Q: What does hybrid DFT (HSE06) give for the point defect Pt_Li in Cs2LiPO4 [Cmc2_1, orthorhombic] (1/4 substitution)?
A: The lattice parameter a is 5.926 angstrom, the lattice parameter b is 12.31 angstrom, the cell length c is 8.462 angstrom, the average of the 4 shortest interatomic distances from the doping site is 2.492 angstrom and the volumetric strain based on volume per atom is 6.375 %.

Task: estimate the DFT (r2SCAN) result for the point defect Cd_Ag (13-fold site) in Pd2Ag7 intermetallic [P-62m, hexagonal] (1/21 substitution).
Answer: lattice parameter a 7.866 angstrom, cell length c 2.850 angstrom, average of the 13 shortest interatomic distances from the doping site 2.940 angstrom and volumetric strain based on volume per atom 0.517 %

Task: estimate the DFT (r2SCAN) result for the point defect Sb_S (site 2 of 3) in ordered CdS0.5Te0.5 [P3m1, trigonal] (1/9 substitution).
Answer: lattice parameter a 4.410 angstrom, cell length c 21.76 angstrom, average of the 4 shortest interatomic distances from the doping site 2.754 angstrom and volumetric strain based on volume per atom 1.183 %

Task: estimate the DFT (r2SCAN) result for Ca5Cu2In intermetallic [Fmmm, orthorhombic].
Answer: lattice parameter a 11.18 angstrom, lattice parameter b 11.18 angstrom and cell length c 14.72 angstrom

Q: What does r2SCAN+D3(BJ) give for HfTa2SnSe8 [P2/m]?
A: The lattice parameter a is 8.921 angstrom, the lattice parameter b is 3.648 angstrom, the cell length c is 9.109 angstrom, the D_calc is 7.252 g/cm^3, the ⟨d_NN⟩ is 2.595 angstrom and the angle between the a and c axes of the conventional cell is 94.22 °.

Task: estimate the r2SCAN+rVV10 result for the point defect Co_Ti in 1T-titanium ditelluride (1/9 substitution).
Answer: lattice parameter a 3.775 angstrom, cell length c 6.547 angstrom, average of the 6 shortest interatomic distances from the doping site 2.618 angstrom and volumetric strain based on volume per atom -1.288 %

Task: estimate the DFT (r2SCAN) result for Sr2Sb2O7 [Imma].
Answer: lattice parameter a 7.483 angstrom, lattice parameter b 10.40 angstrom and cell length c 7.714 angstrom
As measured, it has a = 7.456, b = 10.371, c = 7.686 Å (powder, on the paper's own axes).

Task: estimate the DFT (r2SCAN) result for YScSi (yttrium scandium silicide) [I4/mmm, tetragonal].
Answer: lattice parameter a 4.224 angstrom, cell length c 15.40 angstrom, D_calc 3.913 g/cm^3, ⟨d_NN⟩ 2.928 angstrom and minimum nearest-neighbour distance 2.886 angstrom

Q: What does r2SCAN+D3(BJ) give for Ti3Se2 (titanium selenide) [I4/mmm, tetragonal]?
A: The lattice parameter a is 3.348 angstrom, the cell length c is 16.29 angstrom, the D_calc is 5.485 g/cm^3, the ⟨d_NN⟩ is 2.589 angstrom and the average interlayer spacing is 8.143 angstrom.

Task: estimate the DFT (r2SCAN) result for Cd4Hg3S6Se [Cm].
Answer: lattice parameter a 18.26 angstrom, lattice parameter b 4.201 angstrom, cell length c 10.28 angstrom and angle between the a and c axes of the conventional cell 112.0 °

Task: estimate the DFT (r2SCAN) result for BaPd2Al5 [Immm].
Answer: lattice parameter a 4.207 angstrom, lattice parameter b 7.347 angstrom, cell length c 10.27 angstrom, D_calc 5.074 g/cm^3, ⟨d_NN⟩ 2.604 angstrom and minimum nearest-neighbour distance 2.382 angstrom

Task: estimate the DFT (PBEsol) result for Mo substituting for Mn (next to 12 Ni) in Mn2FeCo2Ni7 [P4mm] (1 in 8).
Answer: lattice parameter a 3.503 angstrom, cell length c 10.51 angstrom, average of the 12 shortest interatomic distances from the doping site 2.488 angstrom and volumetric strain based on volume per atom 0.809 %